Formula	Symmetry	System	Functional	Remark	Result	experimental value
Ga3AlP2As2	Pm	(001) in-plane biaxial strain of +1.6%	GGA-PBE	-	energy relative to the unstrained structure 5.142 meV atom⁻¹; half-trace of the in-plane stress tensor (compression negative) 2.370 GPa	-
B2 AlRu	-	-	optB86b-vdW	-	average volume per atom 13.4 A^3/atom	volume = 13.39 Å³/atom (diffraction)
Na4Rh2HgSi	R3m	-	PET-OMAD-S (machine-learned potential)	-	heat of formation 0.09 eV per atom	-
BaAlSiH	P3m1	(0001) in-plane biaxial strain of -1.6%	HSE06	-	calculated energy gap 1.25 eV	-
WMoSe4	P-6m2	+2% biaxial strain in the (0001) plane	HSE06@PBE	doubtful: the k-points may have missed a band edge, or a crossing of bands	calculated Eg^dir 1.717 eV	unstrained WMoSe4 (alloy, P63/mmc): smallest direct gap = 1.56 eV (optical absorption at room temperature)
Be	P63/mmc	-	WC	-	average volume per atom 7.9 A^3/atom	volume = 8.11 Å³/atom (diffraction)
ZrSSe	P3m1	-	LDA	-	calculated energy gap 0.25 eV	ZrSSe (alloy, P-3m1): band gap = 1.32 eV (optical absorption)
rock-salt InSb	Fm-3m	(001) in-plane biaxial strain of +1.5%	SevenNet-l3i5 (machine-learned potential)	without LO-TO splitting	highest Γ-point phonon frequency 61 cm-1	unstrained InSb (F-43m): highest zone-centre phonon = 184.8 cm⁻¹
MgGeO3	C2/m	(001) in-plane biaxial strain of +2%	MACE-MPA-0 (machine-learned potential)	-	average volume per atom 11.7 A^3/atom	unstrained MgGeO3 (C2/c): volume = 10.88 Å³/atom (293 K, diffraction)
Sn4SSeTe2	Pm	-	GGA-PBEsol	doubtful: it includes the strain energy of another functional's geometry	heat of formation -0.31 eV per atom	-
AuAg9InGe	Pm	-	MACE-MPA-0 (machine-learned potential)	-	heat of formation 0.00 eV per atom	-
B2 AlNi	Pm-3m	at the lattice parameters of AlCu	r²SCAN	-	net spin moment 0.00 μB/atom	-
HfZrI8	P2	-	SevenNet-0+D3(BJ) (machine-learned potential)	-	arithmetic mean of the Voigt and Reuss shear moduli 5.68 GPa; E_Hill 14.72 GPa; Poisson's ratio (Voigt–Reuss–Hill average) 0.297	-
Cd4S3Se	P3m1	-	GGA-PBE	-	density 4.845 g cm⁻³; average nearest-neighbor distance 2.574 Å; lattice parameter a 4.230 Å; c-axis length 27.64 Å; ⟨dNN⟩ (Cd site, 4-fold coordination) 2.591 Å	-
anatase-type ZrO2	I41/amd	-	GW (G0W0 from PBE)	-	calculated Eg^dir 5.916 eV	ZrO2 (monoclinic, P21/c): smallest direct gap = 5.3 eV (electron energy loss spectroscopy)
MoReS4	R3m	-	LDA	doubtful: it includes the strain energy of another functional's geometry	heat of formation -0.85 eV per atom	-
Cd3SeTe2	P3m1	4.5 GPa	HSE06@PBE	-	calculated Eg^dir 1.192 eV	-
In3Ga2AlN6	Cm	ε = +1% along [001], all other strain components zero	LDA	-	hole effective mass (harmonic mean over directions) 0.248 mₑ	-
SiPbN2F2	Cmmm	at 5 GPa	GGA-PBE	-	average volume per atom 12.6 A^3/atom	-
Ge2SbBiTe5	P3m1	-	rev-vdW-DF2	-	average volume per atom 30.7 A^3/atom	-
Ti8Si5Ge3	P2/m	ε = +3% along [001], all other strain components zero	r²SCAN	-	near-Fermi-level density of states (DOS, window half-width ≈ 0.4 eV) 0.519 states/eV per atom	-
HfZrSi2O8	I-4	ε_[001] = -1%, uniaxial	HSE06	-	calculated energy gap 6.21 eV	-
monoclinic HfO2	-	(001) in-plane biaxial strain of -0.75%	PET-MAD-S 1.6+D3(BJ) (machine-learned potential)	-	average volume per atom 11.4 A^3/atom	unstrained HfO2 (P21/c): volume = 11.53 Å³/atom (diffraction)
WCrO6	Pm	-	GW (G0W0 from PBE)	-	calculated Eg^dir 4.266 eV	-